DFT results

mTASK run on Y2Si2O7 (yttrium disilicate) (space group No. 227), +1% uniaxial strain along [110] (remark: doubtful) finished: electron effective mass = 1.45 electron masses
r2SCAN run on MgAlGaHfO6 (space group R3) finished: elastic constant C33 = 294.1 GPa, elastic constant C44 = 90.35 GPa, Poisson's ratio (Hill average) = 0.287, longitudinal speed of sound in a polycrystal = 7.128 km/s, transverse speed of sound in a polycrystal = 3.898 km/s, elastic Debye temperature = 599.0 K
PET-OMAD-S (machine-learned potential) run on Rb2CdPbTe4 (space group No. 121) finished: elastic constant C44 = 3.77 GPa, Poisson's ratio (Hill average) = 0.330, longitudinal speed of sound in a polycrystal = 2.136 km/s, transverse speed of sound in a polycrystal = 1.076 km/s, elastic Debye temperature = 109.2 K
PET-OMat-S (machine-learned potential) run on Ag2NiSn (space group No. 129) finished: lowest optical phonon at the zone centre (negative if imaginary) = 51.67 cm⁻¹
HSE06+BSE run on lime (calcium oxide), +2.4% uniaxial strain along [110], other dimensions held finished: binding energy of the lowest direct exciton = 0.484 eV, energy of the lowest bright exciton = 5.131 eV, refractive index at 589 nm with excitons = 2.019; vs experiment: unstrained CaO (Fm-3m): refractive index = 1.837 (at 600 nm)
PBEsol run on MgLa2FeS6 (space group R-3) finished: calculated band gap = 0.00 eV
PBEsol+D3 run on CuAgAl2S3Te (space group No. 6) (remark: doubtful: it includes the strain energy of another functional's geometry) finished: energy relative to the P1 order with 67% unlike pairs = 78.10 meV/atom
PET-MAD-S 1.6 (machine-learned potential) run on TlSeS (space group No. 14) finished: formation energy = -0.12 eV per atom
LDA run on La4Au3Zn (space group No. 25) finished: density of states within about 0.2 eV of the Fermi level = 0.904 states/eV per atom
HSEsol run on Fe2TlTe3 (space group No. 63), spins up-down-up-down finished: largest spin moment on one atom = 3.073 μB
HSE06+D3 run on C6Cl8O4 (space group No. 2), at 3 GPa finished: volume = 16.2 Å³ per atom
HSE06 run on hexagonal lithium peroxide (space group No. 194), +1.5% uniaxial strain along [1-100], other dimensions held (remark: doubtful) finished: hole mass (harmonic mean over directions) = 2.490 m_e
DD-r²SCANH run on C3H6N10O3 (space group P1), at 8 GPa finished: calculated smallest direct gap = 3.307 eV
PBEsol run on CrRhPtPd (space group No. 99), -3% biaxial strain in the (100) plane finished: magnetic moment = 0.00 μB per atom
SevenNet-l3i5 (machine-learned potential) run on SrAgTeF (space group No. 129) finished: volume = 23.3 Å³ per atom
PET-OMat-S (machine-learned potential) run on Co2PtPd (space group No. 129) finished: volume = 13.3 Å³ per atom
r2SCAN run on Nb2CrFe3 (space group No. 194) (remark: doubtful) finished: magnetic moment = 0.94 μB per atom
HSE06 run on BaAg2Ge3 (space group No. 191) finished: lowest optical phonon at the zone centre (negative if imaginary) = 39.59 cm⁻¹
Stillinger-Weber (force field) run on CdZn6Se7 (space group R3m), +0.75% biaxial strain in the (0001) plane finished: volume = 23.6 Å³ per atom
SevenNet-l3i5 (machine-learned potential) run on K2Ti4O9 (space group C2/m), at 16 GPa finished: volume = 11.6 Å³ per atom
r2SCAN run on SrCa3Ni4 (space group No. 156) finished: density = 3.580 g/cm³, mean distance to the nearest neighbour = 2.639 Å, lattice constant a = 3.975 Å, lattice constant c = 15.00 Å, mean distance from the Ni site to its 3 nearest neighbours = 2.295 Å
HSE06 run on KSeO4 (space group No. 2), +2.25% uniaxial strain along [100], other dimensions held finished: calculated band gap = 5.68 eV
rMS-RPBEl run on ZrPd5Ga (space group No. 123), +2% uniaxial strain along [001], other dimensions held finished: density of states within about 0.2 eV of the Fermi level = 0.197 states/eV per atom
rev-vdW-DF2 run on Ge2Ga2Te5 (space group No. 164), +0.5% biaxial strain in the (0001) plane finished: density of states within about 0.2 eV of the Fermi level = 0.371 states/eV per atom, mean in-plane stress, positive in tension = 0.376 GPa
r2SCAN run on HfSeBr2 (space group No. 160) finished: calculated smallest direct gap = 2.298 eV
optPBE-vdW run on Pt2Fe5Pd (space group Imm2) finished: magnetic moment = 1.79 μB per atom
r²SCAN+D3(BJ) run on C2Cl6Br5SeTa (space group No. 36) finished: density = 3.329 g/cm³, mean distance to the nearest neighbour = 2.050 Å, lattice constant a = 10.66 Å, lattice constant b = 18.33 Å, lattice constant c = 9.148 Å, mean distance from the Cl site to its first shell of neighbours = 1.771 Å
r2SCAN run on CuBeSe2 (space group I-42d) finished: volume = 18.7 Å³ per atom
r2SCAN run on Ca3Mg2Li2P4 (space group No. 164) finished: hole mass (harmonic mean over directions) = 0.359 m_e, median energy of the optical transitions = 4.612 eV
PBEsol run on Cd3Mg3S2Te4 (space group No. 156) finished: formation energy = -0.69 eV per atom
PBEsol+SOC run on Y2SeH4 (space group No. 166), on the lattice of La2SeH4 finished: calculated band gap = 1.12 eV
r2SCAN run on NiO (nickel oxide) (space group No. 156) finished: magnetic moment = 1.00 μB per atom